Simulation summary

At the B3LYP level, KCuCl<sub>2</sub> (P4/mmm, No. 123) shows a calculated band gap of 2.48 eV.
At the PBE level, Hf<sub>3</sub>Ni<sub>4</sub> (R-3, No. 148) (constrained to the Ti<sub>3</sub>Ni<sub>4</sub> lattice) shows a calculated band gap of 0.00 eV.
At the PBEsol level, Hf<sub>2</sub>Zr<sub>3</sub>N<sub>5</sub> (R-3m, No. 166) (-2.4% strain applied along the [1-100] axis) shows a calculated band gap of 0.00 eV.
At the HSE06@PBE level, GaAl2PAs2 (P3m1) (-0.5% uniaxial strain along [0001]) shows a calculated band gap of 1.94 eV.
According to PBE, Ag<sub>2</sub>TaNbO<sub>6</sub> (R-3, No. 148) has a calculated band gap of 1.26 eV.
At the HSE06@PBE level, beryllium chloride (BeCl<sub>2</sub>) (P-3m1, No. 164) (-0.8% strain applied along the [1-100] axis) shows a calculated band gap of 7.13 eV.
At the PBE+D3 level, SiGe5N8 (Pm) shows a calculated band gap of 2.53 eV.
According to HSE03, In<sub>3</sub>GaSbAs<sub>3</sub> (Pm, No. 6) ((001)-plane biaxial strain: -2.25%, cell clamped out of plane) (remark: doubtful: the step to a band edge, which was taken from another method's bands, may not hold here) has a calculated band gap of 0.00 eV.
At the PBE level, a sheet of WVS2Se2 shows a calculated band gap of 0.00 eV.
At the SCAN level, Au<sub>2</sub>GeS<sub>3</sub> (Imm2, No. 44) shows a calculated band gap of 0.00 eV.
When unstrained BaFe2S3 (Cmcm) is measured, the band gap is 0.16 eV (Arrhenius fit of resistivity). At the PBEsol level, BaFe<sub>2</sub>S<sub>3</sub> (Cmcm, No. 63) (under +1.5% shear between [100] and [001]) shows a calculated band gap of 0.00 eV.
According to HSE06@PBE, CsKY<sub>2</sub>Cd<sub>2</sub>N<sub>4</sub> (I-42m, No. 121) has a calculated band gap of 1.07 eV.
According to revPBE, TaSiC<sub>2</sub> (P3m1, No. 156) has a calculated band gap of 0.00 eV.
At the rSCAN level, a two-dimensional structure of Ga<sub>2</sub>Se<sub>2</sub>Te shows a calculated band gap of 0.00 eV.
According to PBE, Sn<sub>2</sub>Si<sub>5</sub>C<sub>2</sub>Ge<sub>5</sub> (R3m, No. 160) (+2% strain applied along the [0001] axis) has a calculated band gap of 0.00 eV.
At the B3LYP level, K<sub>2</sub>ClBr (P4/mmm, No. 123) (external pressure of 3 GPa) shows a calculated band gap of 6.59 eV.
At the PBE+D3 level, Zn<sub>3</sub>Ge<sub>3</sub>P<sub>4</sub>F<sub>4</sub> (Imm2, No. 44) (external pressure of 1.5 GPa) shows a calculated band gap of 0.00 eV.
According to rVV10, InAlSn<sub>4</sub>As<sub>2</sub> (P-6m2, No. 187) has a calculated band gap of 0.00 eV.
At the r2SCAN level, a two-dimensional structure of Ga4TeSSe2 shows a calculated band gap of 1.91 eV.
Experiment gives Ge7Sn (alloy, Fd-3m) a band gap of 0.44 eV (film, 295 K, micro-photoluminescence peak of the direct band-edge emission). According to mBJ, Ge<sub>7</sub>Sn (P3m1, No. 156) (+1.5% biaxial strain parallel to (0001)) has a calculated band gap of 0.00 eV.
In experiments on HfS2 (P-3m1), the band gap is 1.9 eV. At the HSE06 level, hafnium disulphide (HfS<sub>2</sub>) (Fd-3m, No. 227) shows a calculated band gap of 1.25 eV.
According to r2SCAN, LaMn<sub>2</sub>Ge<sub>2</sub> (I4/mmm, No. 139) (FM ordering) has a calculated band gap of 0.00 eV.
At the LDA level, RuPtP<sub>2</sub>F<sub>2</sub> (P3m1, No. 156) (external pressure of 1.5 GPa) shows a calculated band gap of 0.95 eV.
According to PBEsol, BFO (BiFeO<sub>3</sub>) (R3c, No. 161) (+0.5% biaxial strain parallel to (0001)) (remark: not the ground state) has a calculated band gap of 0.00 eV.
At the HSE06 level, In<sub>2</sub>AlAs<sub>2</sub>Bi (P3m1, No. 156) (external pressure of 3 GPa) shows a calculated band gap of 0.00 eV.
At the PW91 level, SrCaTi<sub>2</sub>O<sub>6</sub> (Cmcm, No. 63) (+2% biaxial strain parallel to (001)) shows a calculated band gap of 2.03 eV.
At the r2SCAN level, YLuO<sub>3</sub> (Pm-3m, No. 221) shows a calculated band gap of 1.20 eV.
In the lab, GaAl3O6 (alloy, R-3c) shows a band gap of 7.88 eV (film, XPS energy-loss onset). According to PBE0@PBE, GaAl<sub>3</sub>O<sub>6</sub> (R3, No. 146) has a calculated band gap of 7.39 eV.
At the r2SCAN level, lead zirconium oxide (PbZrO<sub>3</sub>) (I4/m, No. 87) (constrained to the PbTiO<sub>3</sub> lattice) shows a calculated band gap of 2.28 eV.
According to PBE, GaAl<sub>2</sub>As<sub>3</sub> (P3m1, No. 156) has a calculated band gap of 1.08 eV.
According to GW (G₀W₀@LDA), HfSSe (P2/m, No. 10) (+1% strain applied along the [001] axis) has a calculated band gap of 0.95 eV.
At the GLLB-SC level, Tl9Sb2AsS9 (P3m1) (+3% biaxial strain in the (11-20) plane, other dimensions held) shows a calculated band gap of 3.02 eV.